Simulation summary

tin monophosphide (R3m) by rev-vdW-DF2 -> calculated electronic band gap 0.00 eV
AgZn3InS5 (P1) by r2SCAN meta-GGA -> lowest optical phonon frequency at Γ (imaginary shown as negative) 44.88 1/cm, average ε_∞ 5.780, directionally averaged long-wavelength refractive index 2.404 [expt.: AgZn3InS5 (phase not stated): refractive index = 2.5 (at 532 nm, along c, 298 K)]
γ′-Ni3Ga by r2SCAN meta-GGA -> magnetic moment 0.24 Bohr magnetons per atom [expt.: Ni3Ga (Pm-3m): saturation moment per atom = 0.122 μB (doped with 1 at.% Fe; printed per Fe atom, magnetization)]
TaPt2 (Cmcm), +1.5% uniaxial strain along [100], other dimensions held by DFT (PBEsol) -> calculated electronic band gap 0.00 eV
Na2ThP2 (P-3m1), +3% uniaxial strain along [0001] by DFT (PBEsol) -> lowest optical phonon frequency at Γ (imaginary shown as negative) 121.3 1/cm, average ε_∞ 9.762, directionally averaged long-wavelength refractive index 3.124
ZrTi2Mo (P4/mmm) by EAM (force field) (remark: doubtful: it relaxed to a cell whose proportions differ from the given one's by over 8%) -> volume per atom 17.8 A^3/atom
TiZrPtS6 (P3m1) by rVV10 -> calculated electronic band gap 0.17 eV
ordered Al0.8Ga0.2 (I4/m) by LDA (VWN) -> DOS within ~0.2 eV of E_F 0.389 states/eV per atom
HfV2AlIn3 (Fmm2) by PET-OMat-S (machine-learned potential) -> E_form 0.06 eV atom⁻¹
GaNbO4 (Pnc2) by r2SCAN meta-GGA -> density 5.895 g/cm3, average nearest-neighbour interatomic distance 1.914 angstrom, cell length a 4.913 angstrom, cell parameter along the b axis 4.658 angstrom, unit-cell parameter c 5.580 angstrom, mean distance between the gallium site and the 6 closest atoms 1.998 angstrom
ordered Hf0.75Zr0.25 (Pmm2) by r2SCAN meta-GGA -> volume per atom 22.6 A^3/atom
ordered InSb0.25P0.75 (P-43m) by PET-OMAD-S (machine-learned potential) -> isotropic aggregate V_P 4.289 km s⁻¹, polycrystalline transverse sound velocity 2.332 km s⁻¹, θ_D from the mean sound velocity 256.6 K
Ga5N4P (R3m) by r²SCAN+SOC -> E_form -0.44 eV atom⁻¹
K2TlGaSe6 (Cm) by DFT (PBEsol) -> volume per atom 28.0 A^3/atom
Fe3MoAl2 (P3m1) by LAK -> DOS within ~0.4 eV of E_F 0.554 states/eV per atom, spin polarisation near the Fermi level 17.93 %, largest single-site spin moment (m_max) 2.762 μ_B
Sm6Zn2CuAl3 (Cmmm) by PET-OMat-S (machine-learned potential) -> polycrystalline transverse sound velocity 1.879 km s⁻¹, θ_D from the mean sound velocity 216.4 K
Hg2Zn (P-3m1) by optB88-vdW (remark: doubtful: it relaxed to a cell whose proportions differ from the given one's by over 8%) -> calculated electronic band gap 0.00 eV
Ta2CrMnCo2 (C2/m) by SevenNet-0 (machine-learned potential) -> bulk elastic modulus 183 GPa
NiCo2Si3 (P4/mmm), cell parameters taken from RuCo2Si3 by DFT-LDA -> DOS within ~0.2 eV of E_F 0.664 states/eV per atom
LuZrTi2P2 (I4mm) by r2SCAN meta-GGA -> E_form -1.25 eV atom⁻¹
ZnSiO3 (Amm2) by MACE-MPA-0 (machine-learned potential) -> E_form -2.33 eV atom⁻¹ [expt.: ZnSiO3 (phase not stated): formation enthalpy = -306.95 kcal/mol (298 K)]
GaBr2 (C2/m) by rVV10 -> average nearest-neighbor distance for bromine atoms 2.443 angstrom
Zr3SeTe5 (P3m1) by HSE06+D3(BJ) -> C33 70.04 GPa, C44 27.92 GPa, VRH Poisson's ratio 0.177
CdZn5Se3Te3 (P3m1) by PET-OMAD-S (machine-learned potential) -> volume per atom 26.1 A^3/atom
MgYLu2O (P4/mmm) by HSEsol -> calculated electronic band gap 0.00 eV
CdSiF6 (R-3) by SG4 -> hole effective mass (harmonic mean over directions) 3.036 m0, shear modulus (VRH average) 20.83 GPa, Young's modulus (Voigt–Reuss–Hill average) 46.39 GPa, C11 42.87 GPa, C12 -8.00 GPa
SrAg2GaGe (Imm2) by r²SCAN+rVV10 (remark: doubtful: it includes the strain energy of another functional's geometry) -> E_form -0.34 eV atom⁻¹
Al2SiSe (I-42d) by DFT (PBEsol) -> volume per atom 23.3 A^3/atom
InAl2As3 (P3m1) by r2SCAN meta-GGA -> cell length a 4.112 angstrom, unit-cell parameter c 10.10 angstrom, density 4.421 g/cm3, average nearest-neighbour interatomic distance 2.481 angstrom
AgCuZnSnSe4 (I-4) by r²SCANh -> calculated lowest direct band-gap energy E_dir 0.667 eV [expt.: AgCuZnSnSe4 (alloy, I-4): band gap = 1.12 eV (film)]
Co3Al2Ge2 (Immm) by HSE03 -> volume per atom 12.5 A^3/atom
Mg2ZnCdS4 (I-4) by MACE-MPA-0 (machine-learned potential) -> lowest optical phonon frequency at Γ (imaginary shown as negative) 78.31 1/cm